Simulation summary

| compound | symmetry | system | expt. | functional | remark | result |
|---|---|---|---|---|---|---|
| NaFeO2 | C2/m | +1% biaxial strain in the (100) plane, other dimensions held | unstrained NaFeO2 (β, Pna21): ordered moment 4.2 μB (for Fe, 290 K) | SCAN | - | maximum spin magnetic moment on a single atom 4.090 μ_B |
| CsCrS2O8 | P321 | - | - | PBE+U | - | maximum spin magnetic moment on a single atom 2.870 μ_B |
| Ag2VAlO4 | Imma | - | - | PBE+U | - | maximum spin magnetic moment on a single atom 1.930 μ_B |
| LaRuCo2Ga6 | Cmcm, #63 | - | - | PBE | - | maximum spin magnetic moment on a single atom 0.540 μ_B |
| CdMnZnS3 | Imm2, #44 | (001) biaxial strain, ε = +1.5% | - | PBEsol | - | maximum spin magnetic moment on a single atom 3.908 μ_B; strain energy per atom 1.596 meV atom⁻¹; mean in-plane stress σ_∥ (positive = tensile) 0.852 GPa |
| CdMnS2 | C2/m, #12 | (001) biaxial strain, ε = +1% | - | LDA | - | maximum spin magnetic moment on a single atom 4.554 μ_B |
| CuFeF4 | Cmmm | - | - | PBE | - | maximum spin magnetic moment on a single atom 3.916 μ_B |
| WCrO6 | P4/mmm, #123 | (001) biaxial strain, ε = -2% | - | PBEsol+U | doubtful | maximum spin magnetic moment on a single atom 0.420 μ_B |
| GdYBi2 | R-3m | - | - | PBEsol | - | maximum spin magnetic moment on a single atom 6.936 μ_B |
| LiCoF4 | P21/c, #14 | +2% strain applied along the [100] axis | unstrained LiCoF4 (P21/c): ordered moment 3.62 μB (for Co, 2 K, neutron powder diffraction) | RPBE | not the ground state | maximum spin magnetic moment on a single atom 3.105 μ_B |
| LaCrTeO6 | P-31c | +1.5% uniaxial strain along [11-20] | - | PBEsol | - | maximum spin magnetic moment on a single atom 2.689 μ_B; strain energy per atom 1.375 meV atom⁻¹; stress along the uniaxial loading direction (positive for tension) 2.331 GPa |
| A-type dieuropium trioxide | P-3m1, #164 | - | - | HSE06 | - | maximum spin magnetic moment on a single atom 5.912 μ_B |
| K2NiF4 (dipotassium nickel tetrafluoride) | I4/mmm, #139 | - | ordered moment 2 μB (K2NiF4 type, for Ni) | PBEsol+U | - | maximum spin magnetic moment on a single atom 1.846 μ_B |
| Cr7PtO12 | R-3, #148 | - | - | r²SCAN | - | maximum spin magnetic moment on a single atom 3.070 μ_B |
| NaLa2FeO6 | R-3, #148 | - | - | LAK | - | maximum spin magnetic moment on a single atom 2.691 μ_B |
| NiCO3 (nickelous carbonate) | R-3c, #167 | -1% strain applied along the [11-20] axis | NiCO3 (R-3c): ordered moment 1.9 μB (for Ni, at 4.5 K, by neutron diffraction, on a powder) | LDA+U | - | maximum spin magnetic moment on a single atom 1.710 μ_B |
| WV3O8 | Cmmm, #65 | - | - | PBE | doubtful | maximum spin magnetic moment on a single atom 1.262 μ_B |
| Sr2TiMnO6 | P4/mmm, #123 | 67% unlike-species pairs, P4/mmm ordering | - | PBE | - | maximum spin magnetic moment on a single atom 2.489 μ_B |
| VSSe | - | nanosheet, in-plane strain: -1%, biaxial | - | PBE+U | - | maximum spin magnetic moment on a single atom 1.296 μ_B; strain energy per atom 2.064 meV atom⁻¹; average in-plane stress (tensile positive) -1.007 N/m |
| MnVFeO4 | C2/c, #15 | - | - | r²SCAN | - | maximum spin magnetic moment on a single atom 3.960 μ_B |
| NaSrNiO3 | Cmce, #64 | - | - | PBE+U | - | maximum spin magnetic moment on a single atom 1.980 μ_B |
| MgMnTe2 | P-4m2, #115 | - | - | HSE06 | - | maximum spin magnetic moment on a single atom 4.471 μ_B |
| LuCo4Sn2 | P42/mnm, #136 | - | - | PBE | - | maximum spin magnetic moment on a single atom 1.370 μ_B |
| TiCu3O4 | P2/m, #10 | - | - | r²SCAN | - | maximum spin magnetic moment on a single atom 0.616 μ_B |
| Zr4Fe2In5 | P2/m, #10 | - | - | PBE | - | maximum spin magnetic moment on a single atom 0.830 μ_B |
| Sb2V4O11 | C2/m, #12 | - | - | PBE+U | - | maximum spin magnetic moment on a single atom 1.150 μ_B |
| FeOF (iron(III) oxyfluoride) | Pmn21, #31 | (001) biaxial strain, ε = -3.6% | unstrained FeOF (tetragonal, P42/mnm): ordered moment 4.8 μB (for Fe, neutron diffraction) | PBEsol+U | - | maximum spin magnetic moment on a single atom 4.208 μ_B |
| Sc2Co2N3Cl3 | P-6m2, #187 | - | - | HSEsol | not the ground state | maximum spin magnetic moment on a single atom 2.489 μ_B |
| CdCuF4 | P4/mmm, #123 | - | - | WC | not the ground state; doubtful: a missing or small moment may come from starting with too little spin, or none | maximum spin magnetic moment on a single atom 0.000 μ_B |
| CaMnAsBi | I4/mmm, #139 | (001) biaxial strain, ε_∥ = +4.5%, ε_⊥ = 0 | - | PBEsol | - | maximum spin magnetic moment on a single atom 3.612 μ_B |
| Ba3Cr2O6 | I4/mmm, #139 | - | - | PBE+U | - | maximum spin magnetic moment on a single atom 2.920 μ_B |
| Sr2RuSnO6 | I4/m, #87 | - | - | r²SCAN | - | maximum spin magnetic moment on a single atom 1.517 μ_B |